Task: estimate the SevenNet-0 (machine-learned potential) result for MgZnO$_2$ (space group #26).
Answer: atomic volume 12.3 Å³ per atom

Task: estimate the r²SCAN result for Al$_4$P$_3$Sb (space group #38).
Answer: atomic volume 22.5 Å³ per atom

Task: estimate the PBEsol result for Sc4AlN5 (space group I4/mmm) (at 5 GPa).
Answer: atomic volume 10.5 Å³ per atom

Task: estimate the SevenNet-l3i5 (machine-learned potential) result for RbLiTa2O6 (space group R32).
Answer: atomic volume 12.8 Å³ per atom

Task: estimate the PET-OMat-S (machine-learned potential) result for Al$_2$PAs (space group #156) (+0.5% axial strain in the [11$\bar{2}$0] direction).
Answer: atomic volume 22.2 Å³ per atom

Q: What does PET-OMat-S (machine-learned potential) give for B2 TiCo (space group Pm-3m) (-2.25% uniaxial strain along [111])?
A: The atomic volume is 13.1 Å³ per atom.

Task: estimate the MACE-MPA-0 (machine-learned potential) result for PbZnAsI (space group #25).
Answer: atomic volume 35.5 Å³ per atom

Task: estimate the CHGNet 0.3.0 (machine-learned potential) result for SnSi3O8 (space group P2/m).
Answer: atomic volume 9.0 Å³ per atom

Q: What does PBE give for W2AlN (space group P63/mmc) (-1% biaxial strain in the (11-20) plane)?
A: The atomic volume is 12.9 Å³ per atom.

Q: What does PBEsol give for TaMoN$_2$ (space group #44) (-2.4% axial strain in the [010] direction)?
A: The atomic volume is 10.1 Å³ per atom.

Task: estimate the PBEsol result for K$_2$TaNbO$_6$ (space group #123) (under biaxial strain of +2% in the (001) plane).
Answer: atomic volume 13.1 Å³ per atom

Q: What does PBEsol give for Sr$_2$ScNbO$_6$ (space group #123)?
A: The atomic volume is 13.1 Å³ per atom.

Task: estimate the PET-OMat-S (machine-learned potential) result for In2AsSb (space group P-4m2).
Answer: atomic volume 33.0 Å³ per atom

Q: What does PBE give for rock-salt TaC (space group Fm-3m) (-2% biaxial strain in the (001) plane)?
A: The atomic volume is 10.8 Å³ per atom.
In the lab, unstrained TaC (Fm-3m) shows a volume of 11.04 Å³/atom (diffraction).

Q: What does PBEsol give for KYHf$_2$S$_6$ (space group #38)?
A: The atomic volume is 24.1 Å³ per atom.

Q: What does PBEsol give for W$_2$GeSi$_3$ (space group #8) (+1% axial strain in the [001] direction)?
A: The atomic volume is 13.8 Å³ per atom.

Task: estimate the rev-vdW-DF2 result for Sb$_4$SeTe$_5$ (space group #8) (at 3 GPa).
Answer: atomic volume 29.1 Å³ per atom

Q: What does PBE give for β-quartz SiO$_2$ (under biaxial strain of -1% in the (0001) plane)?
A: The atomic volume is 13.9 Å³ per atom.
As measured, unstrained SiO2 (P6222) has a volume of 13.23 Å³/atom (diffraction).

Task: estimate the PBE result for YTaO4 (space group P21) (-1% biaxial strain in the (010) plane).
Answer: atomic volume 12.0 Å³ per atom
When unstrained YTaO4 (P2/c) is measured, the volume is 12.25 Å³/atom (diffraction).

Q: What does r²SCAN give for Ag$_2$CuSn (space group #156) (at 5 GPa)?
A: The atomic volume is 17.2 Å³ per atom.

Q: What does revPBE give for GaAlP$_2$ (space group #156)?
A: The atomic volume is 21.5 Å³ per atom.

Task: estimate the PBEsol result for FeCo$_3$PdNi$_3$ (space group #115) (-2.4% axial strain in the [001] direction).
Answer: atomic volume 11.0 Å³ per atom

Q: What does PBE+U give for FeI3O9 (space group P63)?
A: The atomic volume is 15.8 Å³ per atom.

Task: estimate the PBE result for Nb$_2$WMo$_2$ (space group #139) (-3% axial strain in the [100] direction).
Answer: atomic volume 16.4 Å³ per atom

Task: estimate the PBEsol result for GaAlO$_3$ (space group #74).
Answer: atomic volume 9.2 Å³ per atom

Q: What does PBEsol give for TiNbAlC (space group #186)?
A: The atomic volume is 13.9 Å³ per atom.

Q: What does PET-OMAD-S (machine-learned potential) give for InAuAl$_2$P$_4$ (space group #25)?
A: The atomic volume is 21.6 Å³ per atom.

Task: estimate the GFN1-xTB (tight binding) result for Sn$_2$GeSi (space group #25) (under biaxial strain of +0.75% in the (100) plane).
Answer: atomic volume 27.8 Å³ per atom

Q: What does RPBE give for TaSiC2 (space group P-4m2)?
A: The atomic volume is 12.8 Å³ per atom.

Q: What does PET-MAD-S 1.6 (machine-learned potential) give for B2 CsI?
A: The atomic volume is 48.7 Å³ per atom.
In experiments on it, the volume is 47.62 Å³/atom (diffraction).

Task: estimate the MACE-MPA-0 (machine-learned potential) result for Ba$_8$Bi$_4$OH$_2$ (space group #139).
Answer: atomic volume 36.5 Å³ per atom

Q: What does PET-OMAD-S (machine-learned potential) give for LiNbS3 (space group Cc) (at 16 GPa)?
A: The atomic volume is 15.2 Å³ per atom.